Ra2SrWO6 (space group I4/m) by PBEsol -> volume 16.0 Å³/atom
CoPSe (space group P213) by r2SCAN+rVV10 -> net magnetic moment 0.00 μB/atom
Na2MoF6 (space group P-31m) by r2SCAN+U -> calculated band gap 1.92 eV
rhombohedral RbFe(CN)₃ (space group R3m) by r2SCAN -> density 2.96 g/cm³, energy above competing phases 31 meV/atom, cohesive energy 5.51 eV/atom
hexagonal Lu₅Ge₃C (space group P6₃/mcm) by r2SCAN -> net magnetic moment 0.00 μB/atom
orthorhombic Sc₇Os₂Te₂ (space group Imm2) by r2SCAN -> net magnetic moment 0.00 μB/atom
orthorhombic tin selenide (space group Pnma) by G0W0 from r2SCAN -> least direct gap by G0W0 from r2SCAN 1.76 eV, excess of the least direct gap over the band gap by G0W0 from r2SCAN 0.33 eV; vs experimental value: smallest direct gap = 1.07 eV (orthorhombic (GeS-type, Pnma), single crystal, 20 K, photoreflectance)
orthorhombic Ca₃Al₂Ge₂ (space group Immm) by r2SCAN -> volume 24.8 Å³/atom
trigonal Tl₃Fe₂Cl₉ (space group P3̄m1) by PBE+U -> largest atomic moment 3.86 μB, magnetisation 0.00 T, lead of parallel spins over the best other order -82 meV per magnetic atom
rhombohedral RaLa₂U₂O₁₀ (space group R3̄m) by r2SCAN -> volume 14.9 Å³/atom
LaBC2N2 (space group R-3m) by r2SCAN -> volume 17.6 Å³/atom
orthorhombic Sc₃Ru₂Si₃ (space group Cmcm) by PBE -> net magnetic moment 0.00 μB/atom
U3Ir4Ge4 (space group Immm), temperature: 1200 by PET-OMat, by classical dynamics at 300 K -> linear thermal expansion at 300 K in dynamics under a universal potential 10.6 10⁻⁶/K
hexagonal antimony trioxide (Sb₂O₃) (space group P6₃) by PBE -> density 3.44 g/cm³, energy above competing phases 24 meV/atom, cohesive energy 4.21 eV/atom; vs experimental value: Sb2O3 (phase not stated): density = 5.75 g/cm³ (specific gravity of pigment), cohesive energy = 4.14 eV per atom (heats of formation)
NaOH (space group P4mm) by r2SCAN+D3 -> net magnetic moment 0.00 μB/atom
Fe3SiO5 (space group P-31m) by r2SCAN+U -> formation energy -1.84 eV/atom